| crystal | space group | system | theory | result | measured |
|---|---|---|---|---|---|
| HfV3C | Pnma | - | r²SCAN | net moment 0.00 μB per atom | - |
| Ag4CdHf2OF12 | C2/m | - | HSE | computed band gap 3.76 eV | - |
| AlSi2S | P-3m1 | - | G0W0 from r2SCAN, before the exciton | computed band gap by G0W0, before the exciton 1.62 eV | - |
| KBa2NbO4(O2) | Pnma | - | HSE | computed least direct gap 3.90 eV; computed band gap with spin-orbit coupling 3.90 eV | - |
| diindium trioxide (In2O3) | R-3m | - | HSE | computed band gap 2.42 eV | In2O3 (cubic, Ia-3): band gap 2.8 eV |
| BaCa8Y4Hf16Cu6Te12Se | P4/mmm | - | r²SCAN | net moment 0.00 μB per atom | - |
| anatase-type zirconium(IV) oxide | I4_1/amd | compare: structure | RPBE | volume in RPBE 14.85 Å³ per atom; formation energy in RPBE -3.259 eV per atom | ZrO2 (P21/c): volume 11.74 Å³/atom (diffraction); ZrO2 (baddeleyite, P21/c): formation enthalpy -258.2 kcal/mol |
| MnSn3O8 (21-1) surface | P2/c | - | r2SCAN+rVV10 | ionization potential 6.99 eV | - |